First-principles data

## La2CdPtO6 (space group R-3), uniaxial strain ε = +1.2% along [1-100]
HSE06 results
mean atomic volume: 13.8 A^3/atom

## TiVN2 (space group C2/m), uniaxial strain ε = -0.75% along [001]
CHGNet 0.3.0 (machine-learned potential) results
mean atomic volume: 9.3 A^3/atom

## Zr3GeO8 (space group I-42m), uniaxial strain ε = -0.8% along [001]
rigid-ion Morse (force field) results
mean atomic volume: 11.0 A^3/atom
observed: unstrained Zr3GeO8 (I-42m): volume = 10.91 Å³/atom (diffraction)

## ordered Hg0.4Cd0.6Te (space group R3m), biaxial ε∥ = -1%, (11-20) plane
HSE06 results
mean atomic volume: 34.9 A^3/atom

## V2Se (space group P4/nmm)
r2SCAN+D3(BJ) results
mean atomic volume: 15.5 A^3/atom

## Ba2SnTiO6 (space group Fm-3m), uniaxial strain ε = -1.5% along [110]
PBEsol results
mean atomic volume: 13.2 A^3/atom

## In8Al2As8BiSb (space group Pm)
PBEsol results
mean atomic volume: 28.7 A^3/atom

## B3AlP4 (space group Amm2)
PBEsol results
mean atomic volume: 13.7 A^3/atom